Simulation summary

Q: What does HSE06 give for a substitutional Zr impurity at the U site in Cu₄AgU (space group F-43m, cubic) (1-in-4 replacement) (remark: not the ground state)?
A: The net μ_spin per cell is 6.595 μ_B and the largest atomic spin magnetic moment is 1.984 μ_B.

Q: What does HSE06 give for S substituting for Cl in Cs2TaClBr5 (space group I4mm) (1 in 4) (remark: doubtful: it includes the strain energy of another functional's geometry)?
A: The substitution energy is 0.04 eV.

Task: estimate the r²SCAN result for the (110) surface of Zr3In2Al (space group P4/mmm) (4.4 Å film).
Answer: average nearest-neighbour interatomic distance 2.965 Å, film thickness (nucleus to nucleus) 2.248 Å and minimum interatomic distance 2.775 Å

Experiment gives CoC4N6 (Pnnm) an ordered moment of 2.67 μB (for Co, neutron powder diffraction).
Task: estimate the HSE12s result for alpha-CoC₄N₆.
Answer: calculated max. energy gap near E_F 4.787 eV, calculated E_LUMO − E_HOMO 4.787 eV and largest atomic spin magnetic moment 0.908 μ_B

Task: estimate the HSE06 result for a neutral native Y interstitial in Y₃Sb (space group P1, triclinic) (32 atoms/cell).
Answer: density of states within about 0.4 eV of the Fermi energy 0.791 states/eV per atom

Q: What does PBEsol give for a substitutional Lu impurity at the Rh site in RhTi₂ (space group I4/mmm, tetragonal) (1-in-9 replacement)?
A: The substitution energy is 3.58 eV.

Task: estimate the SCAN+rVV10 result for the (100) surface of BaSiTe3 (space group P-1) (16.9 Å film).
Answer: EA 3.44 eV

Task: estimate the PBEsol result for Si substituting for Sb (site 2 of 2) in CaSb (space group P-62m) (1 in 18).
Answer: substitution energy 1.53 eV

Task: estimate the r²SCAN result for a neutral vacant Mo site (site 2 of 3) in Al₁₀CuNiMo₄ (space group Pmmm, orthorhombic) (32 atoms/cell).
Answer: density of states within about 0.4 eV of the Fermi energy 0.352 states/eV per atom

Task: estimate the PBEsol result for a neutral Nb-on-vanadium antisite defect in SnVNbTi (space group F-43m, cubic) (32 atoms/cell) (remark: doubtful: the moment doesn't fit the electron count, so bands are partly filled on this k-mesh).
Answer: density of states within about 0.4 eV of the Fermi energy 0.788 states/eV per atom, spin polarization near the Fermi level -6.27 %, net μ_spin per cell 1.051 μ_B and largest atomic spin magnetic moment 0.690 μ_B

Task: estimate the LDA result for a (110) film of NbTi (approx. thickness 14 Å, Ta instead of the outermost Nb).
Answer: electron work function 4.26 eV

Task: estimate the DD-RSH-CAM result for Sc5Al3N8 (space group P2/m).
Answer: calculated max. energy gap near E_F 1.828 eV and calculated E_LUMO − E_HOMO 1.828 eV